Computed values

- (0 1 0)-oriented ordered Sn₀.₅Si₀.₅O₂ surface (space group Cmmm), 13.0 Å thick: PBE0@PBE conduction band minimum below the vacuum level 5.21 eV
- TlAs (space group F-43m), (110) surface, 9.0 Å film: DFT (PBE) conduction band minimum below the vacuum level 4.40 eV
- (101̄0)-oriented wurtzite GaP surface (space group P6₃mc), 13.5 Å thick: PBE+D3(BJ) conduction band minimum below the vacuum level 3.86 eV; vs experiment: GaP (cubic, F-43m): electron affinity 4 eV
- (112̄0)-oriented GaBP₂ surface (space group P3m1), 7.0 Å thick: DFT (PBEsol) conduction band minimum below the vacuum level 4.29 eV
- (101̄0)-oriented Sc₂InN₃ surface (space group P3̄m1), 11.1 Å thick: RPBE conduction band minimum below the vacuum level 2.86 eV
- GaAlP2 (space group R3m), (11-20) surface, 11.7 Å film: PBE+D3(BJ) conduction band minimum below the vacuum level 4.30 eV
- (1 0 0)-oriented HfSiO₄ surface (space group Pmn2₁), 7.5 Å thick: DFT (PBEsol) conduction band minimum below the vacuum level 2.77 eV
- 3R-WS2 (space group R3m), sheet, 4 layers: optB88-vdW (remark: doubtful) conduction band minimum below the vacuum level 4.11 eV
- (0001)-oriented A-type Lu₂O₃ surface, 11.4 Å thick: rSCAN conduction band minimum below the vacuum level 2.54 eV; vs experiment: Lu2O3 (Ia-3): electron affinity 2 eV
- (112̄0)-oriented ferroelectric LiTaO₃ surface, 10.4 Å thick: DFT (PBE) conduction band minimum below the vacuum level 3.12 eV
- ordered W₀.₅Mo₀.₅S₂, point defect In_Mo in a sheet, with 16.7% indium and +1% equibiaxial strain in the sheet plane: DFT (PBE) conduction band minimum below the vacuum level 5.22 eV
- (1 0 0)-oriented AgAuTe surface (space group Cmcm), 8.8 Å thick: DFT (PBEsol) conduction band minimum below the vacuum level 4.31 eV
- rutile GeO2 (space group P42/mnm), (100) surface, 11.2 Å film: revPBE conduction band minimum below the vacuum level 6.30 eV
- C, point defect Si_C in a sheet, 3.12% Si doping: HSE06 hybrid DFT (remark: doubtful) conduction band minimum below the vacuum level 4.36 eV
- (0 1 0)-oriented Ge₂N₂O surface (space group Cmc2₁), 8.7 Å thick: PBE+D3 conduction band minimum below the vacuum level 4.70 eV
- (0 1 0)-oriented AlTaO₄ surface (space group Pbcn), 16.9 Å thick: DFT (PBEsol) conduction band minimum below the vacuum level 3.79 eV
- (0 1 0)-oriented ordered MgSe₀.₇₅Te₀.₂₅ surface (space group Cm), 4.3 Å thick: HSE06+D3(BJ) conduction band minimum below the vacuum level 2.94 eV
- ZrSSe (space group C2/m), freestanding sheet, 2L: HSE06@PBE conduction band minimum below the vacuum level 4.78 eV
- (1 1 0)-oriented Y₂Sc₂InN₅ surface (space group I4mm), 9.4 Å thick: DFT (PBE) conduction band minimum below the vacuum level 2.28 eV
- (1 0 0)-oriented In₃P₂As surface (space group I4̄m2), 8.4 Å thick: PBE+D4 conduction band minimum below the vacuum level 4.00 eV
- (1 1 0)-oriented B3 AlAs surface, 8.0 Å thick: DFT-LDA conduction band minimum below the vacuum level 4.49 eV; vs experiment: AlAs (F-43m): electron affinity 3.5 eV (approximate value)
- BiSbI₅Br, freestanding sheet: DFT (PBE) (remark: doubtful) conduction band minimum below the vacuum level 4.02 eV
- (1 1 0)-oriented zinc blende HgSe surface (space group F4̄3m), 13.1 Å thick: DFT (PBEsol) conduction band minimum below the vacuum level 5.02 eV
- (101̄0)-oriented NaBaP surface (space group P6̄2m), 13.6 Å thick: r2SCAN meta-GGA conduction band minimum below the vacuum level 1.50 eV
- (1 1 0)-oriented ordered Mg₀.₅Cd₀.₅S surface (space group P4/mmm), 15.9 Å thick: r2SCAN meta-GGA conduction band minimum below the vacuum level 4.22 eV
- (0 0 1)-oriented SnS₂ surface (space group Fd3̄m), 7.8 Å thick: HSE06@PBE conduction band minimum below the vacuum level 4.66 eV; vs experiment: SnS2 (2H polytype, hexagonal layered, P-3m1): electron affinity 4.16 eV (single crystal, (001) face, 300 K, IPES and XPS secondary electron cut-off)
- Sn₂PtS₃Se₃ (space group Cm), freestanding sheet, 2L: r²SCAN+rVV10 (remark: doubtful) conduction band minimum below the vacuum level 4.72 eV
- α-PbO, freestanding sheet, 3L: r²SCAN+rVV10 conduction band minimum below the vacuum level 2.41 eV
- SnSe2, sheet: PBE+D3(BJ) conduction band minimum below the vacuum level 4.95 eV
- Li3PS4 (space group I-42m), (100) surface, 8.3 Å film: r²SCAN+rVV10 conduction band minimum below the vacuum level 3.56 eV
- (112̄0)-oriented YLuSe₂F₂ surface (space group R3̄m), 4.0 Å thick: DFT (PBE) conduction band minimum below the vacuum level 3.63 eV
- (0 1 0)-oriented BAlN₂ surface (space group Pmn2₁), 15.1 Å thick: r2SCAN meta-GGA conduction band minimum below the vacuum level 4.66 eV